Calculated properties

| Formula | Symmetry | System | measured | Theory | Result |
|---|---|---|---|---|---|
| B2 CoAl | Pm-3m | - | formation enthalpy = -110 kJ/mol, or -0.56 eV/atom | PET-OMATPES (a learned potential that was trained on r2SCAN), at its own relaxed structure and not DFT's | energy of formation -0.57 eV/atom |
| zinc blende HgSe | #216 | - | zone-centre TO phonon = 121 cm⁻¹ (cubic) | PET-MAD, harmonic, on a structure that the potential relaxed and DFT didn't | TO phonon at Γ 111 cm⁻¹ |
| Ni2VGa | #225 | - | a = 5.806 Å (diffraction) | LAK | lattice constant a 5.824 Å |
| thiospinel CuRh2S4 | - | - | - | HSE06+D3 | net moment 0.10 μB/atom |
| chrysoberyl (BeAl2O4) | - | - | bulk modulus = 242 GPa (chrysoberyl, single crystal, isothermal, pressure derivative assumed 4, static compression) | GGA-PBE | bulk modulus 213 GPa |
| BaEu2ZnO5 | #62 | - | volume = 14.48 Å³/atom (diffraction) | r2SCANh | volume 14.4 Å³/atom |
| YbAs | Fm-3m | - | formation enthalpy = -61.8 kcal/mol (NaCl structure) | revTPSS | energy of formation -1.29 eV/atom |
| trirutile CoTa2O6 | - | - | - | r2SCAN+rVV10 | spin moment of Co 2.57 μB |
| rock-salt BaS | Fm-3m | - | - | r2SCAN+D4 | isotropic shear modulus 26.4 GPa; isotropic Young's modulus 66.3 GPa; isotropic Poisson's ratio 0.258; elastic constant C11 102 GPa; elastic constant C12 17.4 GPa; elastic constant C13 17.4 GPa |
| C11b WSi2 | - | - | shear modulus = 204 GPa, Young's modulus = 467.9 GPa, Poisson's ratio = 0.15 (single crystal, ultrasonic pulse echo at room temperature), C11 = 442.8 GPa, C12 = 121.7 GPa, C13 = 81 GPa | HSEsol | isotropic shear modulus 222 GPa; isotropic Young's modulus 515 GPa; isotropic Poisson's ratio 0.159; elastic constant C11 487 GPa; elastic constant C12 131 GPa; elastic constant C13 104 GPa |
| NaSmP2S6 | #14 | - | volume = 21.80 Å³/atom (diffraction) | GGA-PBE | volume 23.0 Å³/atom |
| KBH4 | P42/nmc | - | KBH4 (crystalline, Fm-3m): formation enthalpy = -228.8 kJ/mol (powder, 298.15 K) | vdW-DF3-opt2 | energy of formation -0.43 eV/atom |
| AlB2-type TiB2 | - | - | volume = 8.55 Å³/atom (diffraction) | PET-OMat (a learned potential that was trained on PBE), at its own relaxed structure and not DFT's | volume 8.6 Å³/atom |
| Ba3V2O8 | R-3m | on the r2SCAN structure | optical gap = 4.0 eV (rhombohedral, fundamental absorption boundary, optical absorption) | r2SCANh | calculated band gap 5.08 eV |
| elpasolite Cs2NaFeCl6 | - | - | a = 10.34 Å (300 K, diffraction) | r²SCAN | lattice constant a 10.350 Å |
| CaBi2 | #63 | - | a = 4.697, b = 17.069, c = 4.613 Å (diffraction, on the paper's own axes) | OFR2 | lattice constant a 4.740 Å; lattice constant b 17.110 Å; lattice constant c 4.458 Å |
| A15 Nb3Ir | - | - | Debye temperature = 409 K (polycrystal, calorimetric, low-temperature specific heat) | revPBE+D3 | longitudinal speed of sound 5.80 km/s; transverse speed of sound 3.13 km/s; Debye temperature 405 K |
| B2 TiRu | Pm-3m | - | volume = 14.47 Å³/atom (diffraction) | HSE | volume 14.2 Å³/atom |
| α-Ca | - | - | bulk modulus = 17.5 GPa (298 K) | r2SCAN0 | bulk modulus 17 GPa |
| enargite-type Cu3PS4 | - | - | - | PBE+D3 | energy of formation -0.29 eV/atom |
| TaFe2 | #194 | - | - | r2SCAN0 | net moment 1.66 μB/atom |
| YbPO4 | #141 | - | a = 6.809, c = 5.964 Å (diffraction) | optB88-vdW | lattice constant a 6.874 Å; lattice constant c 6.051 Å |
| delta-TaN | Fm-3m | - | TaN (P6/mmm): volume = 11.28 Å³/atom (diffraction) | AM05 | volume 10.4 Å³/atom |
| Ba2V4Te3O18 | #15 | geometry optimized with r2SCAN | - | HSE06 with spin-orbit coupling | calculated least direct gap 4.23 eV |
| NaCl-type NdN | - | - | formation enthalpy = -73 kcal/mol, or -1.58 eV/atom (NaCl type) | HSE | energy of formation -1.43 eV/atom |
| β-K2SO4-type Ba2SiO4 | - | - | volume = 15.84 Å³/atom (diffraction) | vdW-DF2 | volume 17.1 Å³/atom |
| NiCO3 | R-3c | - | formation enthalpy = -689.1 kJ/mol (single crystal, 298 K) | optB86b-vdW | energy of formation -1.22 eV/atom |
| cubic Y2O3 | Ia-3 | - | longitudinal speed of sound = 6.88 km/s (at room temperature, by a pulse-echo method, on a polycrystal), transverse speed of sound = 3.67 km/s (polycrystal, 99.99% dense, ultrasonic pulse-echo), Debye temperature = 460 K (approximate) | r2SCAN+D3 | longitudinal speed of sound 6.89 km/s; transverse speed of sound 3.62 km/s; Debye temperature 490 K |
| K2EuGeSe5 | P21/c | - | - | PBE0 | net moment 0.78 μB/atom |
| SmAlO3 | Pnma | - | formation enthalpy = -1790 kJ/mol (perovskite, 298 K) | LAK | energy of formation -3.55 eV/atom |
| monoclinic K3YF6 | - | - | a = 6.338, b = 6.543 Å (single crystal, single-crystal X-ray diffraction, on the paper's own axes) | HSE06+D3 | lattice constant a 6.252 Å; lattice constant b 6.521 Å; lattice constant c 10.767 Å; cell angle β 124.27 degrees |
| B20 FeGe | P213 | - | a = 4.7 Å (cubic B20) | RPBE | lattice constant a 4.703 Å |